Simulation summary

crystal	space group	functional	volume per atom [Å3/atom]	expt.
zinc selenide	-	PET-OMat-S (machine-learned potential)	23.6	volume 22.55 Å³/atom (diffraction)
ordered Ga$_{0.5}$Al$_{0.5}$As	Cm, monoclinic	GFN1-xTB (tight binding)	22.8	-
Zr$_5$AuSn$_3$	P6$_3$/mcm, hexagonal	PET-OMat-S (machine-learned potential)	22.0	-
Ga$_2$NP	R3m, rhombohedral	PET-OMAD-S (machine-learned potential)	15.5	-